Computed values

With DFT-r2SCAN, we obtain for GdTa2B6 (gadolinium tantalum boride) (P6_3/mmc) a theoretical band-gap energy of 0.00 eV.
Calculations on intermetallic Lu2Pd2Pb (P4/mbm) with DFT-r2SCAN yield a theoretical band-gap energy of 0.00 eV.
With r2SCAN+U, we obtain for CdFe2CrO6 (cadmium iron chromium oxide) (P1) a theoretical band-gap energy of 0.64 eV.
Calculations on LuAlF6 (lutetium aluminum fluoride) (Fm-3m) with r2SCAN0 yield a theoretical band-gap energy of 10.78 eV.
Calculations on CuCd(OH)4 (Pm) with DFT-HSE06 yield a theoretical band-gap energy of 3.61 eV.
Calculations on NaGa2H7 (sodium gallium hydride) (P2_1) with DFT-HSE06 yield a theoretical band-gap energy of 6.22 eV.
With r2SCAN+rVV10, we obtain for SbSiI7 (P-3) a theoretical band-gap energy of 2.35 eV.
With DFT-HSE06, we obtain for KInSe2 (potassium indium selenide) (R-3m) a theoretical band-gap energy of 1.96 eV. As measured, KInSe2 (C2/c) has an optical gap of 2.71 eV (at an unstated temperature, from a Tauc plot of absorption, on a film).
With DFT-HSE06, we obtain for Ba8Mn13Pd3O40 (barium manganese palladium oxide) (P2/m) a theoretical band-gap energy of 2.52 eV.
With DFT-HSE06, we obtain for Li2ZnGeS4 (Pc) a theoretical band-gap energy of 3.89 eV. Experiment gives it a band gap of 3.49 eV (β, monoclinic).
Calculations on LiMnPO4·3H2O (P3) with r2SCAN+U+rVV10 yield a theoretical band-gap energy of 4.25 eV.
With HSEsol, we obtain for LiGaSiS4 (I-4) a theoretical band-gap energy of 4.42 eV. Measurements on LiGaSiS4 (monoclinic) find a band gap of 4.11 eV (single crystal).
With G0W0 with spin-orbit coupling, we obtain for chalcopyrite-ordered InGaAs2 a theoretical band-gap energy of 0.76 eV. Experimentally, Ga0.5In0.5As (alloy) has a band gap of 0.8 eV (polycrystal, 100 K, direct, n = 5e16 to 2.5e18 cm-3, photoconductivity).
With r2SCAN+U+rVV10, we obtain for CoMo(OH)6 (P2_1) a theoretical band-gap energy of 1.89 eV.
With DFT-HSE06, we obtain for NaLi2AsO4 (Pmn2_1) a theoretical band-gap energy of 6.15 eV.
Calculations on NbRhSn (F-43m) with DFT-r2SCAN yield a theoretical band-gap energy of 0.88 eV.